1. CdMgSSe (#160), +1.5% strain applied along the [0001] axis: HSE calculated energy band gap 2.12 eV
2. moganite (silica), +3% [010]/[001] shear strain: r²SCAN calculated energy band gap 6.58 eV; vs observed: unstrained SiO2 (phase not stated): band gap = 9.0 eV (300 K)
3. AlNi4Hf2Mg (#164): M06-SX calculated energy band gap 0.00 eV
4. AgPd2Hg (#225): r²SCAN calculated energy band gap 0.00 eV
5. AlNaMg2Te4 (#121): r²SCAN calculated energy band gap 2.87 eV
6. ScICl (#1), under biaxial strain of -0.75% in the (001) plane: r²SCAN+D3(BJ) calculated energy band gap 0.00 eV
7. Ti3Ir (Immm): HSE calculated energy band gap 0.00 eV; vs observed: Ti3Ir (Pm-3n): band gap = 0 eV (a metal, no gap)
8. Zn4Pb4Se7Te (#156): r²SCAN0 calculated energy band gap 1.09 eV
9. lanthanum ferrite (#74): GGA-PBEsol calculated energy band gap 0.41 eV
10. zinc pyrophosphate (#14): HSE calculated energy band gap 6.04 eV
11. Cd4GeSiO8 (P2/m): DD-RSH-CAM calculated energy band gap 3.25 eV
12. LiCuAlGaSe4 (Ama2): r²SCANh calculated energy band gap 1.51 eV
13. CdAg2AuSc4 (#166), under uniaxial strain of +3% in the [0001] direction, other dimensions fixed: HSE calculated energy band gap 0.00 eV
14. Ti4InAs3 (P63/mmc), +3% biaxial strain in the (11-20) plane: HSE12 calculated energy band gap 0.00 eV
15. mercuric oxide (#221), constrained to the CdO lattice: PBEsol+SOC calculated energy band gap 0.00 eV; vs observed: unstrained HgO (Pnma): band gap = 2.2 eV
16. MoZrTi2C4 (#12): r²SCAN+D3(BJ) calculated energy band gap 0.00 eV
17. V2HfTe4 (#8): PBEsol+DMFT calculated energy band gap 0.40 eV
18. GaAlZn4O7 (#194), under biaxial strain of -1.5% in the (0001) plane: LC-ωPBE calculated energy band gap 8.78 eV
19. tungsten thiotetrabromide (#2): HSE12s calculated energy band gap 2.12 eV
20. hexagonal molybdenum disilicide, -0.5% strain applied along the [11-20] axis: HSE calculated energy band gap 0.52 eV
21. VPSe (#71): GGA-PBEsol calculated energy band gap 0.00 eV
22. Heusler Co2MnSi (#225), under biaxial strain of +0.8% in the (001) plane: WC calculated energy band gap 0.00 eV; vs observed: unstrained Co2MnSi (full-Heusler, Fm-3m): band gap = 0 eV (metallic, no gap)
23. CaF2 (P42/mnm): GGA-PBEsol calculated energy band gap 6.81 eV; vs observed: CaF2 (Fm-3m): band gap = 12.2 eV
24. CoRb3H6 (#225), under biaxial strain of +2.4% in the (111) plane: MS2 calculated energy band gap 2.99 eV